Simulation summary

crystal, symmetry, system, lab value, functional, remark, calculated band gap [eV]
Hf3Pb3C4Ge2, Pmm2, -, -, PBEsol, -, 0.0
In2Ni2Co2CdMg, P-4m2, under 4 GPa, -, PBEsol, -, 0.0
CrV2S4Se2, P3m1, +0.75% equibiaxial strain in (0001), -, rev-vdW-DF2, -, 0.0
ZnHg2Te3, P-3m1, -, -, HSE06, -, 0.0
2H-ScCuO2, P63/mmc, +3.6% shear strain between [1-100] and [11-20], "unstrained ScCuO2 (3-layer polytype, R-3m): optical gap = 3.88 eV (powder, UV-vis absorption spectra)", PBEsol, -, 2.2
BiPd2Te3, P-3m1, -, -, HISS, -, 0.0
SnZnAg2Ba, Imm2, -, -, WC, -, 0.0
Cu3SbS4, Amm2, Imm2 site ordering, "Cu3SbS4 (famatinite, I-42m): band gap = 0.74 eV (298 K)", r2SCAN, doubtful: a label or description may not fit the structure that was computed, 0.0